DFT results

Within DFT (PBEsol), CdCaPH (No. 186) (+2% (0001) biaxial strain, out-of-plane dimension fixed) is found to have a theoretical E_g of 1.1 eV.
Within DFT (PBEsol), palmierite-type V₂Sr₃O₈ (uniaxial [1-100] strain of -0.75%) (remark: doubtful) is found to have a CBM effective mass of 1.98 mₑ.
Ti2HfIr2CoAl2 (P-4m2) was studied in DFT (PBEsol), where its B_0 equals 189 GPa.
Within SevenNet-0 (machine-learned potential), V2CuGe (Ama2) is found to have a V/N of 13 Å³/atom.
PtCs₄O₄ (No. 12) (-1.5% biaxial strain parallel to (001)) was studied in r2SCAN meta-GGA, where its a-axis length equals 10.13 Å, its b-axis length equals 6.613 Å, its lattice parameter c equals 6.720 Å, its D_calc equals 6.098 g/cc, its nearest-neighbor distance averaged over all atoms equals 2.383 Å and its minimum first-shell coordination distance d_min of O equals 1.945 Å.
C₁₀H₁₄MgN₄O₈ (No. 2) (P = 3 GPa) was studied in rVV10 (remark: doubtful), where its hole effective mass m_h* harmonically averaged over directions equals 6.386 mₑ.
Within DFT (PBEsol), Na2AlVO4 (P2/m) (remark: not the ground state) is found to have a magnetization M of 0.0 μB/atom.
In₃NiAg₁₂ (No. 123) (uniaxial [001] strain of -1.2%) was studied in MACE-MPA-0 (machine-learned potential), where its V/N equals 18 Å³/atom.
Sc8ZrN6 (R-3) (at 3 GPa) was studied in r2SCAN meta-GGA, where its density of states within about 0.4 eV of the Fermi energy equals 0.352 states/eV per atom.
Within HSE06 hybrid DFT, wurtzite GaP (No. 186) is found to have a CBM effective mass of 0.19 mₑ. When GaP (F-43m) is measured, the electron mass is 0.25 m_e (n-type, cyclotron mass, B along [100], pulsed-field cyclotron resonance).
Within HSE06 hybrid DFT, InZn₂Y₂ (No. 127) is found to have a V/N of 23 Å³/atom.
Al₅Co₄W (No. 123) was studied in r2SCAN+rVV10 (remark: doubtful: the cells may be in different spin or electronic states, so their differences needn't come from the stated change), where its density of states within about 0.2 eV of the Fermi energy equals 0.331 states/eV per atom.
Within rev-vdW-DF2, MoW₂Se₃STe₂ (No. 1) (ordering with P1 symmetry, 38% of pairs unlike) is found to have a V/N of 22 Å³/atom.
MoO3 (Cc) was studied in DFT (PBEsol), where its V/N equals 14 Å³/atom. When MoO3 (Pnma) is measured, the volume is 12.69 Å³/atom (diffraction).
CdPb₃Se₄ (No. 123) (-1% biaxial strain parallel to (100)) was studied in r2SCAN meta-GGA, where its lattice parameter c equals 11.97 Å, its D_calc equals 7.862 g/cc, its nearest-neighbor distance averaged over all atoms equals 2.901 Å, its minimum first-shell coordination distance d_min of Cd equals 2.800 Å, its longest Cd bond length in the first coordination shell equals 3.044 Å and its strain perpendicular to the (100) plane equals 0.792 %.
Within DFT (PBEsol), Lu₆TeO₁₂ (No. 148) (using the Bi₆TeO₁₂ cell parameters) is found to have an elastic modulus C13 of 47.68 GPa, an elastic modulus C33 of 159.0 GPa, an elastic modulus C44 of 64.50 GPa, a polycrystalline Poisson's ratio ν (Hill average) of 0.213, a polycrystalline P-wave velocity of 3.980 km s⁻¹ and an isotropic aggregate V_S of 2.404 km s⁻¹.
Within r2SCAN+rVV10, ordered W₁.₅Mo₁.₅Ni (No. 99) is found to have a V/N of 14 Å³/atom.
Within DFT (PBEsol), Ga₂Si₂O₇ (No. 12) (using the In₂Si₂O₇ cell parameters) is found to have a frequency of the lowest Γ-point optical mode (negative values denote imaginary frequencies) of -58.91 cm-1, an average ε_∞ of 3.850 and a directionally averaged long-wavelength refractive index of 1.962.
In₇Pt₃ (No. 229) was studied in r2SCAN meta-GGA, where its a-axis length equals 9.517 Å, its D_calc equals 10.70 g/cc and its nearest-neighbor distance averaged over all atoms equals 2.796 Å. When In7Pt3 (Im-3m) is measured, a = 9.432 Å (Ir3Ge7 type).
Within rev-vdW-DF2, La₂GeCl₂ (No. 166) is found to have a theoretical E_g of 0.4 eV.
Within MACE-MPA-0 (machine-learned potential), Mn5Ni (P63/mmc) is found to have an elastic modulus C44 of 68.34 GPa, a polycrystalline Poisson's ratio ν (Hill average) of 0.275, a polycrystalline P-wave velocity of 5.614 km s⁻¹, an isotropic aggregate V_S of 3.125 km s⁻¹ and a Debye temperature Θ_D from the average sound velocity of 453.1 K.
Within MACE-MPA-0 (machine-learned potential), Cd4Mn6TeS3Se6 (Pm) is found to have a formation energy from the elements of -0.5 eV atom⁻¹.
Within r2SCANh, InScO₃ (No. 31) is found to have a theoretical E_g of 3.8 eV.
BiCa₄Se₂Cl (No. 139) was studied in SCAN+rVV10, where its theoretical E_g equals 1.4 eV.
VSe (No. 194) (uniaxial [1-100] strain of +2.4%) was studied in DFT-LDA (remark: not the ground state), where its magnetization M equals 1.2 μB/atom.
TiCo4Al3 (I4/mmm) (at 12 GPa) was studied in MGGAC, where its magnetization M equals 0.2 μB/atom.
Ni₉Co₂Fe (No. 123) (P = 2 GPa) was studied in HSE06 hybrid DFT (remark: doubtful: the cells may be in different spin or electronic states, so their differences needn't come from the stated change), where its magnetization M equals 1.2 μB/atom.
Within PET-OMat-S (machine-learned potential), AgIn2PSe2 (I-4m2) is found to have an isotropic shear modulus μ (Hill approximation) of 18.93 GPa, a VRH Young's modulus of 50.22 GPa, an elastic modulus C11 of 79.59 GPa, an elastic modulus C12 of 25.63 GPa, an elastic modulus C13 of 39.90 GPa and an elastic modulus C33 of 64.70 GPa.
Within r2SCAN meta-GGA, ThCr2Si2-type Cu₂BaS₂ (uniaxial [110] strain of +1.5%) is found to have an average strain perpendicular to the loading direction of -0.510 %.
Within MACE-MPA-0 (machine-learned potential), PtCoLa₂C (No. 123) (using the La₂CoAuC cell parameters) is found to have an elastic modulus C44 of 7.72 GPa, a polycrystalline Poisson's ratio ν (Hill average) of 0.364, a polycrystalline P-wave velocity of 3.692 km s⁻¹, an isotropic aggregate V_S of 1.706 km s⁻¹ and a Debye temperature Θ_D from the average sound velocity of 207.9 K.
Within DFT (PBEsol), In₂Al₄As₅Bi (No. 156) (-2.25% (0001) biaxial strain, out-of-plane dimension fixed) is found to have a theoretical E_g of 0.0 eV.
Within rVV10, C₂₀H₁₂F₂N₄O₄ (No. 15) is found to have a V/N of 10 Å³/atom.